Ce3HgO in Pm-3m
functional: r²SCAN+rVV10
volume: 23.5 Å³ per atom

FeCd$_{7}$Ag$_{16}$Si$_{8}$O$_{32}$ in C2, monoclinic
functional: DFT (r2SCAN)
volume: 13.3 Å³ per atom

Sc2TiPt3 in Immm
functional: DFT-PBEsol
volume: 17.2 Å³ per atom

Sn$_{8}$Al$_{15}$FeO$_{32}$ in P1, triclinic
functional: DFT (r2SCAN)
volume: 14.1 Å³ per atom

TlHg$_{11}$ in P6/mmm, hexagonal
functional: r²SCAN+rVV10
volume: 25.1 Å³ per atom

La3Au3Sb4 in I-43d
functional: DFT (r2SCAN)
volume: 26.6 Å³ per atom

Al$_{15}$As$_{17}$S$_{48}$ in Cm, monoclinic, nonmagnetic calculation
functional: optB86b-vdW
volume: 21.5 Å³ per atom

AlSb$_{3}$O$_{6}$ in Cmc2$_{1}$, orthorhombic
functional: r²SCAN+rVV10
volume: 15.1 Å³ per atom

MoSc$_{2}$O$_{6}$ in P321, trigonal
functional: DFT (r2SCAN)
volume: 11.6 Å³ per atom

Pt$_{3}$Y$_{4}$ in I-43d, cubic
functional: DFT-PBEsol
volume: 22.9 Å³ per atom

AuCu$_{2}$Th$_{2}$ in P4/mbm, tetragonal
functional: DFT (r2SCAN)
volume: 21.5 Å³ per atom

1T-palladium disulfide
functional: DFT (r2SCAN)
volume: 19.8 Å³ per atom
measured: PdS2 (Pbca): volume 18.99 Å³/atom (diffraction)

TeSe$_{5}$ in C2, monoclinic
functional: r²SCAN+rVV10
volume: 27.9 Å³ per atom

NbTe$_{2}$ (niobium ditelluride) in R3m, rhombohedral
functional: r²SCAN+rVV10
volume: 27.6 Å³ per atom
measured: NbTe2 (C2/m): volume 26.20 Å³/atom (diffraction)

Mo$_{2}$SbS$_{2}$ in P2$_{1}$/m, monoclinic
functional: DFT-PBEsol
volume: 18.5 Å³ per atom
measured: volume 18.68 Å³/atom (diffraction)

Pt$_{3}$Ca$_{2}$O$_{8}$ in R-3m, rhombohedral
functional: DFT (r2SCAN)
volume: 13.2 Å³ per atom
measured: volume 13.13 Å³/atom (diffraction)